Simulation summary

We ran MACE-MPA-0 (machine-learned potential) on stannite-type ZnCu2GeSe4 (-1% biaxial strain in the (001) plane) and found that its volume is 22.4 A^3/atom. Measurements on unstrained ZnCu2GeSe4 (I-42m) find a volume of 21.73 Å³/atom (diffraction).
We ran r2SCAN+rVV10 on gray Se and found that its volume is 26.8 A^3/atom. Experimentally, it has a volume of 27.26 Å³/atom (diffraction).
We ran GGA-PBEsol on AlB3SbAs3 [Pm] and found that its volume is 16.8 A^3/atom.
When InSc7 [Fm-3m] is calculated with rSCAN, the volume is 24.1 A^3/atom.
We ran r2SCAN+D3(BJ) on YBi3S4Se2 [Pm] and found that its volume is 27.0 A^3/atom.
We ran PET-OMat-S (machine-learned potential) on AlB5P5As [Pm] (-1% uniaxial strain along [010]) and found that its volume is 13.4 A^3/atom.
When GeTe [Cmc21] is calculated with LDA (remark: doubtful: it relaxed to a cell whose proportions differ from the given one's by over 8%), the volume is 29.4 A^3/atom. Experimentally, GeTe (Fm-3m) has a volume of 26.81 Å³/atom (diffraction).
We ran r2SCAN-L on LiAg2Si [Fm-3m] and found that its volume is 15.4 A^3/atom.
When Zr4O [Pm-3m] is calculated with GGA-PBEsol, the volume is 18.2 A^3/atom.
We ran LDA on Hf2GeS4Se2 [Cm] and found that its volume is 21.8 A^3/atom.
When SnNi3 [I4/mmm] is calculated with HSE, the volume is 12.5 A^3/atom. When SnNi3 (Fm-3m) is measured, the volume is 13.37 Å³/atom (diffraction).
We ran PET-OMat-S (machine-learned potential) on CsNaCd2P2 [P-3m1] and found that its volume is 28.3 A^3/atom.